Task: estimate the r²SCAN result for wurtzite CdS (P63mc) (+2% uniaxial strain along [0001]) (remark: without LO-TO splitting).
Answer: top zone-centre optical mode 292 cm-1
Experiment gives CdS (F-43m) a highest zone-centre phonon of 246 cm⁻¹ (film, 4.1 nm, 100 K, in situ resonant Raman).

Q: What does EAM (force field) give for Ti8Mo2NiPt (#139) ((100) in-plane biaxial strain of +1.5%, no out-of-plane cell relaxation) (remark: without LO-TO splitting)?
A: The top zone-centre optical mode is 278 cm-1.

Q: What does r²SCAN give for ZrTaO4F (#17)?
A: The computed band gap Eg is 3.7 eV.

Q: What does HSE give for MgHg2Zn2Se5 (#119)?
A: The lowest optical phonon frequency at Γ (imaginary shown as negative) is 24.89 cm-1.

Q: What does MACE-MPA-0 (machine-learned potential) give for NbVO5 (#40) (biaxial ε∥ = +1.2%, (001) plane)?
A: The volume is 21 A^3/atom.

Q: What does MACE-MPA-0 (machine-learned potential) give for Ca2PF (#59) (biaxial ε∥ = +3%, (001) plane)?
A: The volume is 22 A^3/atom.

Task: estimate the r²SCAN result for Al3GaP2As2 (Pmm2).
Answer: G_Hill 49.47 GPa, Young's modulus (Voigt–Reuss–Hill average) 123.8 GPa, isotropic Poisson ratio (VRH) 0.251, empirical Vickers hardness estimate 7.470 GPa and longitudinal acoustic velocity (polycrystalline average) 6.536 km s⁻¹

Q: What does r²SCAN give for Cd4SSe2Te (P-4m2) (at 4 GPa) (remark: without LO-TO splitting)?
A: The top zone-centre optical mode is 281 cm-1.

Q: What does r²SCAN+D3(BJ) give for TiF (#166) (biaxial ε∥ = -2%, (0001) plane)?
A: The lowest optical phonon frequency at Γ (imaginary shown as negative) is 127.9 cm-1.

Q: What does HSE give for TaMo3Ni2 (#42) (remark: without LO-TO splitting)?
A: The top zone-centre optical mode is 337 cm-1.

Q: What does GLLB-SC give for Zn4As2IBr (#82)?
A: The computed band gap Eg is 2.2 eV.

Q: What does HSE give for LuO (#194) (in the unit cell of ScO) (remark: doubtful)?
A: The ⟨vF⟩ is 7.197 10⁵ m/s.

Q: What does r²SCAN give for Rb2NaLiS2 (P-4m2)?
A: The hole effective mass (harmonic mean over directions) is 1.302 mₑ.

Task: estimate the GGA-PBEsol result for HfRuCoGa (#216).
Answer: bulk modulus K 208 GPa

Task: estimate the PET-OMat-S (machine-learned potential) result for Ti2Pt2NiCuAl2 (#115) (at a pressure of 2.5 GPa).
Answer: volume 14 A^3/atom

Task: estimate the GGA-PBEsol result for Tl2AgRhH6 (#164).
Answer: formation energy 0.1 eV/atom

Task: estimate the r²SCAN+D3(BJ)-ATM result for Cs4BeP2 (R-3m).
Answer: formation energy -0.5 eV/atom

Task: estimate the r²SCAN result for FrCs3Br4 (#65) (biaxial ε∥ = -0.75%, (010) plane).
Answer: computed band gap Eg 4.8 eV

Q: What does r²SCAN give for Y3O4Br (P4/mmm)?
A: The hole effective mass (harmonic mean over directions) is 1.190 mₑ.

Task: estimate the r²SCAN+D3(BJ)+SOC result for BaIn2AgZn (#107).
Answer: formation energy -0.4 eV/atom

Task: estimate the HSE result for BaAgP (#187).
Answer: computed minimum direct band gap 1.414 eV

Task: estimate the r²SCAN result for TiSiC2 (#156) (at a pressure of 3 GPa).
Answer: volume 11 A^3/atom

Q: What does r²SCAN+D3(BJ)-ATM give for NaBa2AgBr6 (#146) (at a pressure of 2 GPa) (remark: doubtful)?
A: The ⟨ε∞⟩ is 3.582, the long-wavelength index of refraction (isotropic average) is 1.893 and the extraordinary minus ordinary refractive index is -0.049.

Task: estimate the r²SCAN result for Al2SSe2 (Cc) (+2% biaxial strain in the (010) plane, other dimensions held) (remark: without LO-TO splitting).
Answer: top zone-centre optical mode 486 cm-1

Q: What does PET-OMat-S+D3(BJ) (machine-learned potential) give for Mg3ZnGe2O8 (#164)?
A: The G_Hill is 46.97 GPa, the Young's modulus (Voigt–Reuss–Hill average) is 124.3 GPa, the C11 is 157.4 GPa, the C12 is 98.44 GPa, the C13 is 61.91 GPa and the C33 is 322.4 GPa.

Task: estimate the r²SCAN result for WMo5Pt2 (P-4m2).
Answer: volume 16 A^3/atom

Q: What does HSE give for ZrNbSn (#139) ((110) in-plane biaxial strain of +3%, no out-of-plane cell relaxation)?
A: The density of electronic states g(E) within roughly 0.2 eV on either side of the Fermi level is 0.438 states/eV per atom, the E_strain is 39.06 meV/atom and the average in-plane stress (σxx + σyy)/2 (tensile > 0) is 9.181 GPa.

Q: What does r²SCAN give for LiNbO3-type LiTaO3 (biaxial ε∥ = +3%, (0001) plane)?
A: The a is 5.291 Å, the unit cell dimension c is 13.58 Å, the ρ_calc is 7.136 g/cm3, the average nearest-neighbour interatomic distance is 1.968 Å, the shortest center-to-vertex distance in the O coordination polyhedron is 1.926 Å and the longest O–neighbour distance in the first coordination sphere is 2.304 Å.
Experimentally, unstrained LiTaO3 (rhombohedral, R3c) has a = 5.159, c = 13.76 Å. Experimentally, unstrained LiTaO3 (trigonal (3m), R3c) has a density of 7.46 g/cm³ (single crystal).

Task: estimate the HSE result for Na2BaPtO4 (#119) (remark: without LO-TO splitting).
Answer: top zone-centre optical mode 735 cm-1

Task: estimate the PBEsol+SOC result for Nb2Co3Cu (#166).
Answer: computed band gap Eg 0.0 eV

Task: estimate the r²SCAN result for Li2MgSiSe3S (P1).
Answer: formation energy -1.2 eV/atom

Task: estimate the HSE12s result for SbTe2 (#12) (in the unit cell of AsTe2).
Answer: computed band gap Eg 0.0 eV